First-principles data

monoclinic ordered WS$_{1.25}$Te$_{0.75}$ (Pm)
functional: SevenNet-0+D3(BJ) (machine-learned potential)
average volume per atom: 20.2 A^3/atom

trigonal carborundum (P-3m1)
functional: MACE-MPA-0 (machine-learned potential)
remark: doubtful: it relaxed to a cell whose proportions differ from the given one's by over 8%
average volume per atom: 10.6 A^3/atom
experimental value: SiC (R3m): volume = 10.36 Å³/atom (diffraction)

trigonal HgNi$_{2}$Se$_{3}$ (P-3m1)
functional: PBE
average volume per atom: 19.7 A^3/atom

cubic HgO$_{6}$Pb$_{2}$Te (Fm-3m)
functional: r2SCAN
average volume per atom: 14.5 A^3/atom

cubic AlLi$_{2}$Pd (F-43m)
functional: PBEsol
average volume per atom: 13.7 A^3/atom
experimental value: volume = 13.72 Å³/atom (diffraction)

monoclinic Ca$_{5}$CdO$_{6}$ (Cm)
functional: PBEsol
average volume per atom: 15.9 A^3/atom

orthorhombic Ta$_{2}$Zr (Fmmm)
functional: PBE
average volume per atom: 19.6 A^3/atom

CuAu-ordered InGaSb2 (P-4m2)
functional: PET-OMAD-S (machine-learned potential)
average volume per atom: 31.5 A^3/atom